Calculated properties

- ordered In$_{0.75}$Ga$_{0.25}$Se in No. 156, [1$\bar{1}$00] axis strained by +1.5%, remaining dimensions unchanged: HSE06@PBE theoretical direct band gap 0.825 eV
- epsilon-FeSi in P213, -1% biaxial strain in the (111) plane: LAK theoretical direct band gap 0.588 eV; vs lab value: unstrained FeSi (P213): smallest direct gap 0.08 eV (single crystal, 4.2 K, infrared reflectivity and THz spectroscopy)
- cubic KCdF3 in Pm-3m, at 12 GPa: GW (G0W0 from PBE) theoretical direct band gap 9.016 eV
- ordered MgS$_{0.5}$Se$_{0.5}$ in No. 115, -1% isotropic strain within the (001) plane: GW (G0W0 from LDA) theoretical direct band gap 4.076 eV
- Sc3AlO6 in R-3: r²SCAN0 theoretical direct band gap 7.268 eV
- AlGaO$_3$ in No. 167, at a pressure of 2.5 GPa: PBEsol theoretical direct band gap 3.059 eV; vs lab value: AlGaO3 (alloy, R-3c): band gap 6.45 eV (film, XPS energy-loss onset)
- orthorhombic-I hafnium oxide in No. 61, -1.6% isotropic strain within the (001) plane: PBEsol theoretical direct band gap 3.959 eV; vs lab value: unstrained HfO2 (monoclinic, P21/c): smallest direct gap 5.61 eV (powder, 300 K, diffuse reflectance)
- wurtzite zinc sulfide: LDA (VWN) theoretical direct band gap 2.037 eV; vs lab value: band gap 3.91 eV (2H, 2 K, gap at Gamma)